{"compound": "ZrWGe2", "space_group": "Immm", "method": "PBE", "electronic DOS in a window of about ±0.2 eV centered on the Fermi energy [states/eV per atom]": 0.522, "avg. Fermi velocity v_F [10⁵ m/s]": 5.798}
{"compound": "vacancy-ordered double perovskite Rb2ZrCl6", "space_group": "Fm-3m", "method": "PBE", "atomic volume [Å³ per atom]": 31.8, "measured": "volume = 29.29 Å³/atom (diffraction)"}